Zr4NbN5 (No. 71) / SevenNet-0 (machine-learned potential) (remark: without LO-TO splitting) / highest-frequency Γ mode without LO–TO splitting 446 cm^-1
CuSnO2 (No. 99) / r2SCAN (remark: doubtful: it includes the strain energy of another functional's geometry) / formation enthalpy -0.90 eV atom⁻¹
Ti2SrBaO6 (No. 99) / LAK / theoretical electronic band gap 2.39 eV; vs measured: Ba0.5Sr0.5TiO3 (alloy, Pm-3m): optical gap = 3.96 eV (film)
RhAl4 (I4/m) / PBE (remark: doubtful: it includes the strain energy of another functional's geometry) / formation enthalpy -0.41 eV atom⁻¹
BiCuAg2 (No. 25) / PBE / V/N 19.9 A^3/atom
cubic LuH2 / PBEsol+D3(BJ) / DOS within ~0.2 eV of EF 0.187 states/eV per atom / mean magnitude of the group velocity on the Fermi surface 7.319 10⁵ m/s
SnSi2CGe2 (No. 119), +0.8% biaxial strain in the (001) plane / PBEsol (remark: doubtful) / DOS within ~0.2 eV of EF 0.307 states/eV per atom / energy difference ΔE with respect to the unstrained lattice 0.397 meV per atom
ThSbTe (No. 129) / PET-OMat-S (machine-learned potential) / V/N 30.2 A^3/atom
Al2ScInN4 (No. 156), -1% biaxial strain in the (10-10) plane / HSE06 / theoretical minimum vertical band gap 2.696 eV
Ni3TeO6 (No. 146) / HSE06 (remark: not the ground state) / highest spin magnetic moment among all atomic sites 1.702 Bohr magnetons; vs measured: ordered moment = 1.93 μB (for Ni, 1.5 K, neutron powder diffraction)
KPbIClBr (Pmmm) / PBEsol / effective mass of electrons 0.15 m₀
Ga5P3As2 (No. 160), -1% uniaxial strain along [0001] / PBEsol / V/N 21.0 A^3/atom